Computed values

| Crystal | Symmetry | observed | Method | Remark | Magnetic moment per atom [μB per atom] |
|---|---|---|---|---|---|
| Ca7 Ne2 O8 Tl2 | No. 164 | - | r²SCAN+rVV10 | - | 0.0 |
| NiOsSb4 | P2/m | - | r2SCAN | the magnetic order is undecided | 0.0 |
| Cs1 Ni1 O2 | No. 12 | - | r²SCAN+U | the magnetic order is undecided | 0.2 |
| C1 Ce1 Lu2 Si2 | No. 123 | - | r2SCAN | - | 0.0 |
| Cl4 W1 | No. 14 | - | r²SCAN+rVV10 | - | 0.0 |
| Cs2 Hg1 I4 | No. 11 | - | r²SCAN+rVV10 | - | 0.0 |
| Cd1 O3 Ti1 | No. 14 | - | r2SCAN | - | 0.0 |
| Eu1 Lu2 O4 | No. 63 | Eu1 Lu2 O4 (Pnma): saturation moment per atom = 1 μB (powder, in a saturating field, 1.8 K, SQUID magnetization to 5 T) | r2SCAN | - | 0.0 |
| Ti1 V2 W1 | No. 216 | - | r2SCAN | - | 0.0 |
| Bi1 Ca1 I3 | No. 11 | - | r²SCAN+rVV10 | - | 0.0 |
| TaNS | P3m1 | - | r²SCAN+rVV10 | - | 0.0 |
| K3 Si1 Te3 | No. 12 | - | r²SCAN+rVV10 | - | 0.0 |